First-principles data

## Cs2MnBr6 (space group Fm-3m)
PBEsol results
mean atomic volume: 32 Å³ per atom

## SrMgAg (space group P4/nmm)
PET-OMat-S (machine-learned potential) results
mean atomic volume: 29 Å³ per atom

## ordered Cs0.5Rb0.5KPtTe2 (space group C2)
MACE-MPA-0 (machine-learned potential) results
mean atomic volume: 36 Å³ per atom

## IrPdCoNiSi2 (space group Pmm2)
r2SCAN+rVV10 results
mean atomic volume: 12 Å³ per atom

## MgCd2STe2 (space group Cm)
r2SCAN results
mean atomic volume: 31 Å³ per atom

## FeCo3Ni12 (space group Amm2)
r2SCAN results
mean atomic volume: 11 Å³ per atom

## Ba3Sr3S2Te2Se2 (space group P2/m)
PBEsol+D3(BJ) results
mean atomic volume: 33 Å³ per atom

## Bi3SbV4O16 (space group P2)
MACE-MPA-0 (machine-learned potential) results
mean atomic volume: 14 Å³ per atom

## Zr2InN (space group Cmcm)
PET-OMAD-S (machine-learned potential) results
mean atomic volume: 17 Å³ per atom

## TiNb2Ru3 (space group P-3m1)
SevenNet-0 (machine-learned potential) results
mean atomic volume: 16 Å³ per atom

## CaIrAl5Ga (space group P4mm)
SevenNet-0 (machine-learned potential) results
mean atomic volume: 19 Å³ per atom

## ordered Li4OBr1.5Cl0.5 (space group Amm2)
HSE06 results
mean atomic volume: 15 Å³ per atom

## CsVP2S7 (space group C2)
r2SCAN results
mean atomic volume: 26 Å³ per atom
measured: volume = 24.78 Å³/atom (293 K, diffraction)

## CaScSb (space group I4/mmm)
r2SCAN results
mean atomic volume: 28 Å³ per atom

## SrMgGa4 (space group P-6m2)
r2SCAN results
mean atomic volume: 21 Å³ per atom

## VPt3 (space group P6_3/mmc)
r2SCAN results
mean atomic volume: 15 Å³ per atom
measured: VPt3 (Pm-3m): volume = 14.59 Å³/atom (diffraction)

## YbCd2 (space group P6_3/mmc)
r2SCAN results
mean atomic volume: 24 Å³ per atom

## Ti3Al7 (space group C2/m)
r2SCAN results
mean atomic volume: 16 Å³ per atom

## Ni4CuRhAl8 (space group Cmmm)
PET-OMat-S (machine-learned potential) results
mean atomic volume: 14 Å³ per atom

## ordered Rb0.5K0.5ClF6 (space group R-3)
PET-MAD-S 1.6 (machine-learned potential) results
mean atomic volume: 14 Å³ per atom

## ordered NaInAs0.5P0.5 (space group P-1)
PBEsol results
mean atomic volume: 26 Å³ per atom

## ordered CrAl0.5In0.5Se3 (space group Cm)
r2SCAN+rVV10 results
mean atomic volume: 23 Å³ per atom

## Sc2NiGa (space group P4/mmm)
r2SCAN results
mean atomic volume: 17 Å³ per atom

## FePtPd6Ni8 (space group Cmmm)
r2SCAN results
mean atomic volume: 13 Å³ per atom